{"formula": "BaAgBSe3", "sg": "C2/m", "case": "at 6 GPa", "xc": "DFT (PBEsol)", "remark": "without LO-TO splitting", "highest zone-center phonon frequency [cm⁻¹]": 748}
{"formula": "lithium indium gallium telluride Li2InGaTe4", "sg": "I-4", "xc": "HSE06 hybrid DFT", "theoretical band gap [eV]": 2.43}
{"formula": "chalcopyrite AgAlSe2", "sg": "I-42d", "case": "+2% uniaxial deformation along [100]", "experiment": "unstrained AgAlSe2 (I-42d): volume 23.83 Å³/atom (diffraction)", "xc": "r2SCAN meta-GGA", "volume [Å³ per atom]": 24.7}
{"formula": "Sr-Mg-Cu-Zn compound SrMgCu2Zn2", "sg": "P-3m1", "xc": "r2SCAN meta-GGA", "formation energy [eV per atom]": -0.17}